Computed values

| compound | space group | case | method | average volume per atom [Å³/atom] | expt. |
|---|---|---|---|---|---|
| α-magnesium dichloride | R-3m, #166 | at 1 gigapascals | r²SCAN+rVV10 | 21.1 | MgCl2 (R-3m) at ambient pressure: volume = 21.88 Å³/atom (diffraction) |
| Hf3Zr3Al6C10 | P3m1, #156 | - | PET-OMat-S (machine-learned potential) | 12.1 | - |
| L12 PtFe3 | - | - | DFT (PBEsol) | 12.4 | volume = 12.97 Å³/atom (diffraction) |
| InBSb2 | Cm, #8 | - | DFT (PBE) | 22.5 | - |
| TaPbCSn | Pmm2, #25 | at 10 gigapascals | DFT (PBE) | 19.0 | - |
| Pb2CoCdO4 | P4/mmm, #123 | - | MACE-MPA-0 (machine-learned potential) | 16.9 | - |
| YSc3In2N6 | Pmm2, #25 | - | PET-MAD-S 1.6+D3(BJ) (machine-learned potential) | 12.2 | - |
| ZrP2S6 | Fdd2, #43 | (100)-plane biaxial strain: +2.4% | PET-MAD-S 1.6 (machine-learned potential) | 28.7 | - |
| rhombohedral BTO | R3m, #160 | - | vdW-DF-cx | 12.8 | volume = 12.84 Å³/atom (diffraction) |
| Zn6WO8 | Fm-3m, #225 | at 2 gigapascals | PET-OMAD-S (machine-learned potential) | 10.6 | - |
| CdSnO3 | R32 | +1% biaxial strain in the (11-20) plane | PBE+D3 | 13.6 | - |
| Pt4SiGe3 | Pm, #6 | - | PET-OMat-S (machine-learned potential) | 18.4 | - |
| Al3BAs4 | P-43m | - | r²SCAN+D3(BJ) | 20.2 | - |
| fcc copper | - | - | r2SCAN meta-GGA | 11.4 | volume = 11.50 Å³/atom (diffraction) |
| In3GaP4 | I-43m | - | DFT (PBE) | 20.8 | - |
| Mn2BiCl | P-6m2, #187 | - | RPBE | 25.3 | - |